| crystal | space group | system | theory | remark | highest optical phonon frequency at Γ [cm-1] | expt. |
|---|---|---|---|---|---|---|
| PbCaS2 | R-3m | - | r²SCAN | without LO-TO splitting | 255 | - |
| PbSiGe2 | No. 12 | +1% [010] uniaxial strain | PBEsol | without LO-TO splitting | 365 | - |
| GaPSe4 | No. 112 | - | rVV10 | without LO-TO splitting | 404 | - |
| EuZnSi | P63/mmc | - | MACE-MPA-0 (machine-learned potential) | without LO-TO splitting | 264 | - |
| TiFeNiAl | No. 216 | (001) biaxial strain, ε = +1.5% | EAM (force field) | without LO-TO splitting | 271 | - |
| ZnTlAlSe3Te | No. 1 | (001) biaxial strain, ε = -1.5% | HSE06 | without LO-TO splitting | 361 | - |
| BiSBr | No. 11 | - | vdW-DF-C09 | without LO-TO splitting | 260 | BiSBr (Pnma): highest zone-centre phonon = 287 cm⁻¹ (at room temperature, by Raman spectroscopy, on crystals) |
| FeCr2S4 | No. 12 | (001) biaxial strain, ε = -2.4% | SevenNet-0 (machine-learned potential) | without LO-TO splitting | 443 | unstrained FeCr2S4 (cubic spinel, Fd-3m): highest zone-centre phonon = 380 cm⁻¹ (single crystal, FIR reflectivity) |
| paramontroseite VO2 | - | (001) biaxial strain, ε = -2% | r²SCAN | without LO-TO splitting | 629 | unstrained VO2 (low-temperature phase, P21/c): highest zone-centre phonon = 710 cm⁻¹ (infrared-active, E perpendicular to a_m, infrared spectroscopy) |
| SrZnO2 | No. 62 | pressurized to 4 GPa | HSE06 | without LO-TO splitting | 669 | - |
| Ge2SSe3 | C2 | - | PBEsol | without LO-TO splitting | 361 | - |
| Li3N | Pm-3m | - | rev-vdW-DF2 | without LO-TO splitting | 670 | - |
| hexagonal close-packed Ti | - | (10-10) biaxial strain, ε∥ = +2.4%, ε⊥ = 0 | AM05 | without LO-TO splitting | 153 | - |
| TiRhAg2 | I4/mmm | at 4.5 GPa | HISS | without LO-TO splitting | 251 | - |
| InSb | No. 63 | - | SevenNet-0 (machine-learned potential) | doubtful; without LO-TO splitting | 128 | InSb (zinc blende, F-43m): highest zone-centre phonon = 180 cm⁻¹ (Raman spectroscopy) |
| HfPtSi | No. 216 | - | PBEsol | without LO-TO splitting | 264 | - |
| AlCoCuNi | No. 47 | - | r²SCAN | without LO-TO splitting | 357 | - |
| PtSSe | R-3m | +3.6% shear strain between [1-100] and [0001] | r²SCAN+D3(BJ) | without LO-TO splitting | 336 | - |
| MgYPdAg | F-43m | - | PET-OMAD-S (machine-learned potential) | without LO-TO splitting | 221 | - |
| Sr3ZnO4 | No. 121 | - | SevenNet-0 (machine-learned potential) | without LO-TO splitting | 458 | - |
| ZrSe3 | No. 11 | (001) biaxial strain, ε = -3% | GFN1-xTB (tight binding) | without LO-TO splitting | 228 | unstrained ZrSe3 (monoclinic quasi-1D ZrSe3, P21/m): highest zone-centre phonon = 302 cm⁻¹ (300 K, Raman scattering) |
| Mg6TiO8 | No. 225 | - | SevenNet-0 (machine-learned potential) | without LO-TO splitting | 612 | - |
| cassiterite (SnO2) | - | (100) biaxial strain, ε = +1.5% | PBEsol | without LO-TO splitting | 721 | unstrained SnO2 (rutile, P42/mnm): highest zone-centre phonon = 777 cm⁻¹ (single crystal, B2g mode) |
| Ni8Sn | No. 139 | - | PBEsol | without LO-TO splitting | 281 | - |